Calculated properties

Ir4NiAu in P4/mmm
functional: HISS
remark: without LO-TO splitting
ω_max(Γ): 260 1/cm

CsH2I in Pmmn, +2.4% biaxial strain in the (001) plane, other dimensions held
functional: DFT-LDA
E_strain: 2.950 meV per atom
avg. in-plane stress (+ = tension): 0.664 GPa

MgZr3As in Pm-3m
functional: MACE-MPA-0 (machine-learned potential)
bulk modulus: 80 GPa

CsSrInCl6 in P312
functional: r2SCAN meta-GGA
electron band mass: 0.87 m0

CrSnO2 in P63/mmc, -0.75% biaxial strain in the (11-20) plane
functional: r2SCAN meta-GGA
(11-20) out-of-plane strain: 0.573 %

Sc3GaN4 in Pmmm, +0.8% biaxial strain in the (010) plane
functional: WC
computed energy gap: 0.46 eV

Sr2ZrAlO6 in Fm-3m
functional: DFT (PBEsol)
computed energy gap: 0.00 eV

RuW2N3 in Cm
functional: DFT (PBEsol)
remark: without LO-TO splitting
ω_max(Γ): 720 1/cm

Hf2MoN in Immm
functional: DFT (PBEsol)
V/N: 15.7 Å3/atom

In2Ga2S5Se in C2, -4.5% uniaxial strain along [100], other dimensions held
functional: MACE-MPA-0 (machine-learned potential)
frequency of the lowest Γ-point optical mode (negative values denote imaginary frequencies): 49.34 1/cm

VNi5 in C2/m, +0.5% uniaxial strain along [001]
functional: r2SCAN meta-GGA
a: 7.894 angstrom
b lattice parameter: 3.444 angstrom
c: 5.002 angstrom
density ρ: 8.897 g/cm³
average nearest-neighbour interatomic distance: 2.446 angstrom
distance from nickel to the closest atom in its first coordination shell: 2.446 angstrom

MgO in Cmc21
functional: MS0
V/N: 11.8 Å3/atom
experimental value: MgO (Fm-3m): volume = 9.28 Å³/atom (77 K, diffraction)